Zr6FeAl2 (P-62m): calculated and measured properties

### Lattice constant a
| source | value | notes |
|---|---|---|
| experiment | 7.921 Å | diffraction |
| DFT (PBEsol) | 7.861 Å | calculated |
| DFT (r2SCAN) | 7.942 Å | calculated |

### Volume
| source | value | notes |
|---|---|---|
| experiment | 20.29 Å³/atom | diffraction |
| DFT (r2SCAN) | 20.28 Å³/atom | calculated |
| SOGGA | 19.4 Å³/atom | calculated |
| r2SCAN+rVV10 | 20.11 Å³/atom | calculated |
| MACE-MPA-0 (machine-learned potential) | 20.02 Å³/atom | calculated |
| DFT (PBEsol) | 19.5 Å³/atom | calculated |
| DFT (PBE) | 20.19 Å³/atom | calculated |

### Lattice constant c
| source | value | notes |
|---|---|---|
| experiment | 3.36 Å | diffraction |
| DFT (r2SCAN) | 3.312 Å | calculated |
| DFT (PBEsol) | 3.277 Å | calculated |